At the HSE06 level, SrBi$_2$O$_6$ (space group P-31m, no. 162) shows a calculated band gap of 2.8 eV. As measured, it has a band gap of 1.93 eV (PbSb2O6 type). At the r2SCAN level, Mg6Ni16Si7 (space group Fm-3m) shows a volume of 12 Å³/atom. At the r2SCAN level, Pd$_3$Pb$_2$As (space group Cmc2$_1$, no. 36) shows a volume of 20 Å³/atom. When it is measured, the volume is 19.69 Å³/atom (diffraction). According to r2SCAN, AgGa$_5$Se$_8$ (space group P-42m, no. 111) has an electronic permittivity by r2SCAN of 7.16. At the r2SCAN level, SrPd2Ga3 (space group Cmcm) shows a bulk modulus of 85 GPa. According to r²SCAN+rVV10, CaMgTe$_2$O$_8$ (space group P2/c, no. 13) has a net magnetic moment of 0.0 μB/atom. At the r²SCAN+rVV10, against HSE06's band edges level, a germanium-for-tellurium substitution in ordered Cd$_{0.8}$Zn$_{0.2}$Te (space group R3m, no. 160) shows a defect's donor level, below the conduction-band bottom of 1.35 eV. At the r2SCAN level, the (103) Hg$_2$GeSiP$_4$ surface (space group I-4, no. 82) (remark: may be polar) shows a surface energy of 0.7 J/m2. According to r2SCAN, the (107) Rh$_5$Pt$_2$ surface (space group I4/mmm, no. 139) has a surface energy of 2.1 J/m2. At the r2SCAN level, Hg2ZnTe3 (space group Cc) (remark: without spin-orbit coupling) shows a calculated band gap of 0.2 eV. According to r²SCAN with the RPA's correction, a neutral O vacancy in GeSiO4 (space group I-4) has an energy of a vacancy of O with the RPA's correction of 4.20 eV. According to r2SCAN, bismuth copper oxytelluride (space group P4/nmm, no. 129) has a density of 8.84 g/cm³, an energy above competing phases of 24 meV/atom and a cohesive energy of 3.42 eV/atom. According to derived from HSE06, and from a hydrogen-like model (on r²SCAN's band mass), and from the study of a defect (r²SCAN, against HSE06's band edges), a phosphorus-for-silicon substitution in 4H-silicon carbide (space group P6$_3$mc, no. 186) has a formation energy of the ionised donor at the conduction-band bottom of 1.76 eV. At the r2SCAN level, oxygen dissolved at low concentration in MgTi$_5$N$_6$ (space group C2/m, no. 12) shows a heat of solution of O on N's site of -4.64 eV, a heat of solution of O on N's site at saturation of 1.30 eV and a change of volume by one atom of O on N's site of 0.7 Å³. At the r²SCANh level, Zn16Ta7SbN24 (space group Pm) shows a calculated band gap of 3.1 eV. According to r²SCANh, Ba$_{16}$MoTe$_7$O$_{40}$ (space group P-1, no. 2) has a net magnetic moment of 0.0 μB/atom.